Simulation summary

BaSi2O2N2 (Cmc2_1, no. 36) by r2SCAN+rVV10 -> average volume per atom 13.1 Å3/atom [lab value: BaSi2O2N2 (Pbcn): volume = 13.27 Å³/atom (diffraction)]
Cs2CoGaO4 (P1) by r2SCAN+rVV10 -> average volume per atom 17.5 Å3/atom
KBr·2H2O (I-42d, no. 122) by DFT-r2SCAN -> average volume per atom 14.6 Å3/atom
Mg4P2Po (Fd-3m, no. 227) by r2SCANh -> average volume per atom 25.3 Å3/atom
TlCrICl2 (I4/m, no. 87) by DFT-PBE -> average volume per atom 32.5 Å3/atom
TlNbTe2 (P-3m1, no. 164) by DFT-r2SCAN -> average volume per atom 28.3 Å3/atom
NaBaCrH6 (F-43m) by DFT-r2SCAN -> average volume per atom 13.2 Å3/atom
Li16CaMg12 (I-43m, no. 217) by DFT-r2SCAN -> average volume per atom 21.5 Å3/atom
CsMgAlSb2 (P3m1), no spin by r2SCAN+rVV10 -> average volume per atom 33.6 Å3/atom
BaMg2Pb2 (P4/nmm, no. 129) by DFT-r2SCAN -> average volume per atom 30.6 Å3/atom [lab value: volume = 30.27 Å³/atom (diffraction)]
LaAlH6 (R-3m) by DFT-r2SCAN -> average volume per atom 9.5 Å3/atom
CaLaSi (I4/mmm, no. 139) by DFT-r2SCAN -> average volume per atom 29.1 Å3/atom